First-principles data

* Hf2Pt3S7Se3, sheet: hybrid DFT (HSE06) calculated largest spacing between adjacent energy levels near the Fermi level 1.541 eV, calculated highest occupied to lowest unoccupied eigenvalue gap 1.541 eV
* CaIrO3-type NaZnF3, neutral vacancy on the fluorine sublattice (site 1 of 2), 30-site supercell: hybrid DFT (HSE06) calculated largest spacing between adjacent energy levels near the Fermi level 4.102 eV, calculated highest occupied to lowest unoccupied eigenvalue gap 1.087 eV, maximum spin magnetic moment on a single atom 0.123 μ_B
* LiNbO3-type ZnGeO3 (space group No. 161), selenium dopant on an oxygen site, site fraction 1/24: DFT (r2SCAN) calculated largest spacing between adjacent energy levels near the Fermi level 1.366 eV, calculated highest occupied to lowest unoccupied eigenvalue gap 1.366 eV
* ScInS2 (space group No. 194), phosphorus dopant on a sulfur site, site fraction 1/16: hybrid DFT (HSE06) (remark: doubtful: the cells may differ in a second way, such as a distortion that only some of them made, so their differences needn't come from the stated change) calculated largest spacing between adjacent energy levels near the Fermi level 1.140 eV, calculated highest occupied to lowest unoccupied eigenvalue gap 0.000 eV
* thortveitite (Sc2Si2O7) (space group No. 12), tellurium dopant on a scandium site, site fraction 1/8: r2SCAN+rVV10 (remark: doubtful) calculated largest spacing between adjacent energy levels near the Fermi level 1.729 eV
* scheelite-type LuVO4 (space group I41/a): r2SCAN50 calculated largest spacing between adjacent energy levels near the Fermi level 8.075 eV, calculated highest occupied to lowest unoccupied eigenvalue gap 8.075 eV [measured: LuVO4 (I41/amd): band gap = 3.87 eV (luminescence excitation spectra)]
* antifluorite Mg2C: DSH calculated largest spacing between adjacent energy levels near the Fermi level 1.569 eV, calculated highest occupied to lowest unoccupied eigenvalue gap 1.569 eV
* In3Al3P5As (space group No. 1), neutral vacancy on the phosphorus sublattice (site 4 of 5), 24-site supercell: r2SCAN+rVV10 calculated largest spacing between adjacent energy levels near the Fermi level 0.462 eV, calculated highest occupied to lowest unoccupied eigenvalue gap 0.000 eV
* CdIn2O4 (space group No. 141), bismuth dopant on a cadmium site, site fraction 1/4: hybrid DFT (HSE06) calculated largest spacing between adjacent energy levels near the Fermi level 1.856 eV, calculated highest occupied to lowest unoccupied eigenvalue gap 0.000 eV
* LaScTl2Se4 (space group No. 10): HSE06+SOC calculated largest spacing between adjacent energy levels near the Fermi level 1.390 eV, calculated highest occupied to lowest unoccupied eigenvalue gap 1.390 eV
* tetragonal zircon BiVO4 (space group I41/amd), Ni substituting for Bi, 1 in 8: RS-DDH (remark: doubtful) calculated largest spacing between adjacent energy levels near the Fermi level 1.524 eV
* Sn3O4 (space group No. 14), zirconium dopant on a tin site (6-fold site), x_Zr = 16.7%: mBJ calculated largest spacing between adjacent energy levels near the Fermi level 2.312 eV, calculated highest occupied to lowest unoccupied eigenvalue gap 2.312 eV [measured: Sn3O4 (P21/c): band gap = 2.46 eV (powder, nanostructure, UV-vis diffuse reflectance)]
* 4H-SiC (space group No. 186), silver dopant on a silicon site (site 1 of 2), site fraction 1/16: DFT (r2SCAN) (remark: doubtful: the moment doesn't fit the electron count, so bands are partly filled on this k-mesh) calculated largest spacing between adjacent energy levels near the Fermi level 0.813 eV, calculated highest occupied to lowest unoccupied eigenvalue gap 0.000 eV [measured: undoped SiC (4H, P63mc): band gap = 3.26 eV (indirect)]
* CdZn3Se3Te (space group No. 160), gallium dopant on a cadmium site, site fraction 1/4: DFT (LDA) calculated largest spacing between adjacent energy levels near the Fermi level 0.399 eV, calculated highest occupied to lowest unoccupied eigenvalue gap 0.000 eV
* In2SeS (space group P-6m2), P substituting for Se, 12.5% P: hybrid DFT (HSE06) calculated largest spacing between adjacent energy levels near the Fermi level 0.640 eV, maximum spin magnetic moment on a single atom 0.203 μ_B
* IrGaS (space group No. 31): hybrid DFT (HSE06) calculated largest spacing between adjacent energy levels near the Fermi level 1.263 eV, calculated highest occupied to lowest unoccupied eigenvalue gap 1.263 eV
* CaZnO2 (space group No. 62): r2SCAN+rVV10 calculated largest spacing between adjacent energy levels near the Fermi level 2.617 eV, calculated highest occupied to lowest unoccupied eigenvalue gap 2.617 eV
* beta-NaFeO2-type MgSiN2, arsenic dopant on a silicon site, site fraction 1/8: M06-SX calculated largest spacing between adjacent energy levels near the Fermi level 2.849 eV, calculated highest occupied to lowest unoccupied eigenvalue gap 1.663 eV, M_tot per cell 1 μ_B, maximum spin magnetic moment on a single atom 0.274 μ_B [measured: undoped MgSiN2 (Pna21): band gap = 5.6 eV (X-ray emission and absorption)]
* antiferrodistortive SrTiO3, barium dopant on a strontium site, site fraction 1/8: hybrid DFT (HSE06) (remark: doubtful) calculated largest spacing between adjacent energy levels near the Fermi level 3.333 eV, calculated highest occupied to lowest unoccupied eigenvalue gap 3.333 eV [measured: SrTiO3 (perovskite, I4/mcm): band gap = 3.25 eV (single crystal, 8 K, time-gated photoluminescence)]
* defect stannite ZnGa2Se4 (space group No. 121), neutral vacancy on the gallium sublattice, 35-site supercell: DFT (r2SCAN) (remark: doubtful: the moment doesn't fit the electron count, so bands are partly filled on this k-mesh) calculated largest spacing between adjacent energy levels near the Fermi level 1.208 eV, calculated highest occupied to lowest unoccupied eigenvalue gap 0.000 eV [measured: undoped ZnGa2Se4 (defective stannite, I-42m): band gap = 2.32 eV (single crystal, 298 K, optical absorption)]
* Mn2GeBr6 (space group No. 12): PBE0-1/3 calculated largest spacing between adjacent energy levels near the Fermi level 5.072 eV, calculated highest occupied to lowest unoccupied eigenvalue gap 5.072 eV, maximum spin magnetic moment on a single atom 4.596 μ_B
* In3Ga3AlAs7 (space group No. 1), neutral arsenic-on-gallium antisite (site 2 of 3), 28-site supercell: hybrid DFT (HSE06) calculated largest spacing between adjacent energy levels near the Fermi level 0.240 eV, calculated highest occupied to lowest unoccupied eigenvalue gap 0.240 eV
* MgHgZn2Se4 (space group No. 121), silver dopant on a zinc site, site fraction 1/8: hybrid DFT (HSE06) calculated largest spacing between adjacent energy levels near the Fermi level 1.658 eV, calculated highest occupied to lowest unoccupied eigenvalue gap 0.000 eV
* MgHg3Te4 (space group No. 31), neutral vacancy on the tellurium sublattice (site 1 of 3), 32-site supercell: DFT (r2SCAN) calculated largest spacing between adjacent energy levels near the Fermi level 0.844 eV, calculated highest occupied to lowest unoccupied eigenvalue gap 0.844 eV
* Y2C3N6 (space group No. 2), gold dopant on an yttrium site, site fraction 1/6: mBJ calculated largest spacing between adjacent energy levels near the Fermi level 2.616 eV, calculated highest occupied to lowest unoccupied eigenvalue gap 0.740 eV
* CsNa2As (space group No. 59), cadmium dopant on a sodium site, site fraction 1/16: hybrid DFT (HSE06) (remark: doubtful: the moment doesn't fit the electron count, so bands are partly filled on this k-mesh) calculated largest spacing between adjacent energy levels near the Fermi level 0.320 eV, calculated highest occupied to lowest unoccupied eigenvalue gap 0.000 eV, M_tot per cell 0.750 μ_B, maximum spin magnetic moment on a single atom 0.099 μ_B
* ZrO2 (space group No. 29), titanium dopant on a zirconium site, site fraction 1/16: DD-r2SCANH calculated largest spacing between adjacent energy levels near the Fermi level 5.446 eV, calculated highest occupied to lowest unoccupied eigenvalue gap 5.446 eV [measured: undoped ZrO2 (phase not stated): band gap = 5.8 eV]
* MgZnS2 (space group Pna21), Se substituting for S (site 2 of 2), 1 in 16: DFT (PBEsol) calculated largest spacing between adjacent energy levels near the Fermi level 2.701 eV, calculated highest occupied to lowest unoccupied eigenvalue gap 2.701 eV
* Sc4C3 (space group No. 220), manganese dopant on a scandium site, site fraction 1/16: hybrid DFT (HSE06) calculated largest spacing between adjacent energy levels near the Fermi level 0.644 eV, calculated highest occupied to lowest unoccupied eigenvalue gap 0.000 eV, M_tot per cell 4 μ_B, maximum spin magnetic moment on a single atom 3.678 μ_B
* NiBiF5 (space group No. 15): hybrid DFT (HSE06) (remark: not the ground state) calculated largest spacing between adjacent energy levels near the Fermi level 5.101 eV, calculated highest occupied to lowest unoccupied eigenvalue gap 5.101 eV, maximum spin magnetic moment on a single atom 1.800 μ_B
* LaAlTa2O8 (space group No. 8), neutral vacancy on the aluminum sublattice, 48-site supercell: DFT (r2SCAN) calculated largest spacing between adjacent energy levels near the Fermi level 2.894 eV, calculated highest occupied to lowest unoccupied eigenvalue gap 1.065 eV
* Sn2TiO4 (space group P42/mbc), Ga substituting for Sn, 1 in 8: hybrid DFT (HSE06) calculated largest spacing between adjacent energy levels near the Fermi level 1.252 eV, calculated highest occupied to lowest unoccupied eigenvalue gap 1.252 eV, M_tot per cell 1 μ_B, maximum spin magnetic moment on a single atom 0.148 μ_B [measured: undoped Sn2TiO4 (P42/mbc): band gap = 1.5 eV (powder, surface photovoltage spectroscopy)]